First-principles data

Crystal; Space group; System; Method; Remark; Result; expt.
Sr2Au6Ge3; P31m; Ag substituting for Au (3-fold site), 1 in 18; DFT-r2SCAN; -; N(E) within ~0.4 eV of EF 0.368 states/eV per atom; -
MgZrO3 (magnesium zirconate); R-3, rhombohedral; (11-20) face, 5.3 Å thick film; r²SCAN+SOC; -; ionization potential (IP) 7.04 eV; -
IrAl2O6; P42/mnm, tetragonal; Hg_Al, 1 of 8 replaced; DFT-HSE06; -; substitutional energy 9.72 eV; -
GeS2 (germanium disulfide); P42/nmc, tetragonal; W_Ge, 1 of 8 replaced; mTASK; -; "calculated max. energy gap near EF 0.473 eV; calculated HOMO-LUMO gap 0.232 eV"; undoped GeS2 (phase not stated): band gap = 3.4 eV
TiNbW2Al12; Pmmm, orthorhombic; neutral W_Al (site 1 of 6), vs. pure elements, 32 atoms/cell; DFT-PBEsol; -; energy of formation 1.13 eV; -
ScCuOS; P4/nmm, tetragonal; (101) face, 9.9 Å thick film; DFT-r2SCAN; -; ionization potential (IP) 4.52 eV; -
Bi8Te3; C2/m, monoclinic; Fe_Bi (site 4 of 4), 1 of 24 replaced; r²SCAN+rVV10; doubtful; substitutional energy 2.47 eV; -
UBi2 (uranium dibismuthide); P4/nmm, tetragonal; Mg_Bi (5-fold site), with 12.5% magnesium; DFT-PBEsol; not the ground state; "N(E) within ~0.4 eV of EF 2.424 states/eV per atom; DOS spin polarization near EF 78.42 %; cell spin magnetic moment 9.986 Bohr magnetons; maximum spin magnetic moment on a single atom 2.335 Bohr magnetons"; -
Zr3CAs; Cmcm, orthorhombic; P_As, 1 of 6 replaced; DFT-PBEsol; -; substitutional energy -0.41 eV; -
Ta2Si (ditantalum silicide); I4/mcm, tetragonal; Hf_Ta, 1 of 16 replaced; optB88-vdW; -; N(E) within ~0.4 eV of EF 0.592 states/eV per atom; -
Ba2LaRuO6; P-1, triclinic; -; r²SCAN0; not the ground state; "calculated max. energy gap near EF 3.562 eV; calculated HOMO-LUMO gap 3.562 eV; maximum spin magnetic moment on a single atom 2.280 Bohr magnetons"; ordered moment = 1.96 μB (powder, for Ru, neutron diffraction)
Lu6IrO12; R-3, rhombohedral; -; r²SCAN+D3(BJ); -; V/N 12.6 Å³ per atom; -
MoInO4; P21/c, monoclinic; -; PBEsol+DMFT; -; "largest paramagnetic-state d-shell local moment at long times 0.543 Bohr magnetons; largest instantaneous d-shell moment m_inst 1.645 Bohr magnetons; mass enhancement factor 1.642"; -
Cu2NiSn; P4/nmm; -; DFT-r2SCAN; -; "lattice parameter a 3.885 angstrom; unit-cell edge length c 7.144 angstrom; calculated density 9.377 g/cm3; average nearest-neighbor distance 2.607 angstrom; average distance d_avg from Sn to the 12 nearest atoms 2.676 angstrom"; -
ZrAg4; Immm, orthorhombic; -; SCAN+rVV10; -; N(E) within ~0.2 eV of EF 0.418 states/eV per atom; -
In6TeS2Se3; Cm, monoclinic; free-standing 2D crystal, N = 2 layers; DFT-r2SCAN; doubtful; ionization potential (IP) 5.75 eV; -
V2Ir3Zn; P4/mmm, tetragonal; (110) face, 7.9 Å thick film; DFT-r2SCAN; -; E_surf 2.80 J/m2; -
HfCuSi2; P4/nmm; (100) surface, 9.1 Å film; DFT (LDA); doubtful: it includes the strain energy of another functional's geometry; E_surf 2.30 J/m2; -
Ag4ZnIn2; C2/m, monoclinic; (100) face, 11.6 Å thick film; DFT-PBEsol; -; workfunction 4.05 eV; -
InGaZnO4; R3m; Er substituting for In, 1 in 4; r²SCAN0; doubtful; calculated max. energy gap near EF 4.329 eV; undoped InGaZnO4 (phase not stated): band gap = 3.4 eV
stibnite Sb2S3; Pnma; W substituting for Sb (5-fold site), 1 in 16; DFT (LDA); -; "cell spin magnetic moment 2.96 Bohr magnetons; maximum spin magnetic moment on a single atom 1.807 Bohr magnetons"; -
L21 Ni2CuSb; -; (110) face, 6.3 Å thick film; r²SCAN+rVV10; -; E_surf 1.41 J/m2; -
Sc4HfN4; R-3m; (10-11) surface, 11.0 Å film; HSE03; -; N(E) within ~0.2 eV of EF 0.367 states/eV per atom; -
CaNb2O6 (calcium metaniobate); C2/m, monoclinic; -; HLE17; doubtful: the cells may differ in a second way, such as a distortion that only some of them made, so their differences needn't come from the stated change; calculated Eg 3.85 eV; -
K6Pt3Ge2C16N18; P1, triclinic; close dopant pair; DFT-r2SCAN; -; "calculated max. energy gap near EF 2.982 eV; calculated HOMO-LUMO gap 2.982 eV"; -
HfTaNbC3; P3m1; B substituting for C (site 5 of 6), 1 in 24; DFT-r2SCAN; doubtful: the result may have an error that comes from the set-up or the analysis; avg. dopant–NN distance (6 neighbors) 2.315 angstrom; -
GdBiSO2; Cm, monoclinic; -; rMS-RPBEl; -; maximum spin magnetic moment on a single atom 6.807 Bohr magnetons; -
MnNiN2; I-42d, tetragonal; Cu_Ni, 1 of 8 replaced; DFT-HSE06; doubtful: it includes the strain energy of another functional's geometry; substitutional energy 0.53 eV; -
Ta2Al; I41/amd, tetragonal; neutral N_i, 24 atoms per supercell; BEEF-vdW; -; N(E) within ~0.4 eV of EF 0.526 states/eV per atom; -
AgHS; Aem2, orthorhombic; free-standing 2D crystal, 1 ML; G0W0+BSE; -; "binding energy of the lowest zero-momentum exciton 0.978 eV; spectral position of the lowest-energy bright exciton 3.146 eV"; -
SrO2 (strontium peroxide); C2/c, monoclinic; (010) face, 3.8 Å thick film; mBEEF; doubtful: it includes the strain energy of another functional's geometry; E_surf 0.84 J/m2; -
La2Au4AgGa3; C222, orthorhombic; Co_Au (site 2 of 3), 1 of 12 replaced; DFT-r2SCAN; -; "N(E) within ~0.4 eV of EF 0.538 states/eV per atom; DOS spin polarization near EF 1.37 %; cell spin magnetic moment 1.291 Bohr magnetons; maximum spin magnetic moment on a single atom 1.639 Bohr magnetons"; -